First-principles data

At the GGA-PBEsol level, lithium scandate (LiScO₂) (No. 15) (on the lattice of LiAuO2) shows a nearest-neighbor distance averaged over all atoms of 1.902 Å and a mean bond length between the Sc site and its 4 nearest neighbours of 2.108 Å.

At the MACE-MPA-0+D3(BJ) (machine-learned potential) level, trigonal potassium hexafluorogermanate (+0.5% uniaxial strain along [0001]) shows an average volume per atom of 14.5 Å^3/atom. In experiments on unstrained K2GeF6 (P-3m1), the volume is 14.13 Å³/atom (diffraction).